Calculated properties

| Crystal | Space group | Case | measured | Theory | Remark | Result |
|---|---|---|---|---|---|---|
| hexagonal ordered Mg0.75Cd0.25 | P63/mmc | (0001) surface, 7.7 Å film | - | PBE | - | workfunction 3.85 eV |
| trigonal HfNbAlC | P-3m1 | (10-10) surface, 5.5 Å film | - | PBE | - | workfunction 4.24 eV |
| NaInO2 | R-3m | - | - | LDA | - | cell volume per atom 12.0 Å³/atom |
| rock-salt hafnium nitride | Fm-3m | (001) surface, 9.0 Å film | - | PBE | - | near-Fermi-level density of states (DOS, window half-width ≈ 0.2 eV) 0.445 states/eV per atom |
| rhombohedral ordered In0.5Ga0.5N | R-3m | (010) surface, 7.9 Å film | - | MACE-MPA-0 (machine-learned potential) | - | surface formation energy 1.27 J m⁻² |
| orthorhombic TaMo | Cmmm | (100) surface, 4.9 Å film | - | EAM (force field) | - | surface formation energy 2.48 J m⁻² |
| wurtzite gallium nitride | - | (10-10) surface, 11.2 Å film | electron affinity = 4.06 eV ((10-10) face, scanning tunnelling spectroscopy in vacuum) | PBE | - | electron affinity χ 4.20 eV |
| trigonal MnNiSeTe | P3m1 | (11-20) surface, 3.9 Å film | - | PBE | doubtful | nearest-neighbor distance averaged over all atoms 2.465 Å; film thickness (nucleus to nucleus) 2.777 Å; smallest interatomic separation 2.394 Å |
| rhombohedral BiSbTe3 | R3m | free-standing 2D crystal, 3 layers | - | r2SCAN+D3(BJ) | doubtful | VBM depth below vacuum 4.87 eV |
| Li2TaNbO6 | R3 | neutral Nb vacancy, 40-atom cell | - | LDA | - | net magnetic moment of the simulation cell (spin only) 5 Bohr magnetons; max. atomic spin moment ms 0.945 Bohr magnetons |
| tetragonal TiWPd2Si4 | P4/mmm | neutral W vacancy, 32-atom cell, from the pure elements | - | PBEsol | - | formation energy 0.82 eV |
| TiNbC2 | R-3m | - | - | PBEsol | - | formation enthalpy -0.81 eV atom⁻¹ |
| monoclinic YScTa2O8 | P2 | - | - | MACE-MPA-0 (machine-learned potential) | - | K0 145 GPa |
| GaAl2N3 | P3m1 | neutral N vacancy (site 3 of 6), 48-atom cell | - | PBE+D3(BJ) | doubtful: the moment doesn't fit the electron count, so bands are partly filled on this k-mesh | net magnetic moment of the simulation cell (spin only) 0.501 Bohr magnetons; max. atomic spin moment ms 0.141 Bohr magnetons |
| ilmenite-type MnNiO3 | - | - | ordered moment = 2.2 μB (for Mn, neutron diffraction) | PBEsol+U | not the ground state | max. atomic spin moment ms 3.153 Bohr magnetons |
| delta-tungsten mononitride | P-6m2 | substitutional O impurity at the N site, under +0.8% of biaxial strain in the (0001) plane, 5.56% O | - | LAK | - | near-Fermi-level density of states (DOS, window half-width ≈ 0.4 eV) 0.422 states/eV per atom |
| cubic Sr3AsBr3 | Pm-3m | neutral As vacancy, 28-atom cell | - | r²SCAN | - | mean radial displacement of the defect's first coordination shell (positive outward) 0.073 Å; maximum atomic displacement in the host lattice 0.073 Å |
| Sc2GaN3 | P-3m1 | (10-10) surface, 8.1 Å film | - | PBEsol | - | nearest-neighbor distance averaged over all atoms 2.017 Å; film thickness (nucleus to nucleus) 7.035 Å; smallest interatomic separation 1.900 Å |
| 2H-aluminum nitride | - | (10-10) surface, 8.1 Å film | AlN (wurtzite, P63mc): electron affinity = 1.9 eV (298 K) | PBEsol | - | electron affinity χ 3.29 eV |
| α-quartz SiO2 | P3121 | - | band gap = 9.0 eV (quartz, approximate) | r²SCAN | - | calculated Eg 6.46 eV |
| cubic ZnTe (zinc telluride) | F-43m | (110) surface, 6.5 Å film | bulk ZnTe (cubic, F-43m): band gap = 2.26 eV (300 K) | PBEsol | - | calculated direct band gap 1.816 eV |
| monoclinic YScSi2O7 | C2 | substitutional Fe impurity at the Si site, 1 in 6 | - | LDA | doubtful: it includes the strain energy of another functional's geometry | substitutional energy 6.34 eV |
| orthorhombic VCoSi | Pnma | (100) surface, 6.0 Å film | - | PBE | - | nearest-neighbor distance averaged over all atoms 2.319 Å; film thickness (nucleus to nucleus) 5.740 Å; smallest interatomic separation 2.243 Å |
| m-hafnium oxide | - | (010) surface, 7.8 Å film | HfO2 (phase not stated): electron affinity = 2.5 eV | PW91 | doubtful: the cell's symmetry or starting geometry may have kept it from a lower structure | electron affinity χ 1.98 eV |
| orthorhombic Ga3PSb2 | Imm2 | (010) surface, 19.0 Å film | - | PBEsol | - | electron affinity χ 4.35 eV |
| tetragonal Hg2MgSeTe2 | I-4m2 | (100) surface, 6.9 Å film | - | PBEsol+D3(BJ) | - | calculated Eg 0.81 eV |
| hexagonal Tl (thallium) | P63/mmc | substitutional Sn dopant, under -1% of biaxial strain in the (0001) plane, 1 in 36 | - | SevenNet-0 (machine-learned potential) | - | substitutional energy -0.01 eV |
| BAl3As4 | Amm2 | Zn substituting for B, 1 in 4 | - | PBEsol | - | substitutional energy -1.41 eV |
| MAX-phase Cr2CGe | - | neutral H interstitial, 32-atom cell, from the pure elements | - | PET-OMat-S (machine-learned potential) | - | formation energy 1.18 eV |
| tetragonal ZrSnTe | P4/nmm | neutral Sn-on-Zr antisite defect, 24-atom cell | - | PBE | - | near-Fermi-level density of states (DOS, window half-width ≈ 0.4 eV) 0.274 states/eV per atom |
| orthorhombic GeS | Pnma | sheet, 3 layers | - | rev-vdW-DF2 | - | nearest-neighbor distance averaged over all atoms 2.440 Å; thickness between the outermost atoms 13.12 Å; average interlayer spacing 5.253 Å |
| orthorhombic La4N2Se3 | Pnnm | (100) surface, 14.4 Å film | - | HSEsol | - | calculated Eg 1.15 eV |